At the r2SCAN+rVV10 level, NbSeF9 (#146) shows a mean atomic volume of 14.7 Å³/atom. As measured, it has a volume of 16.45 Å³/atom (diffraction).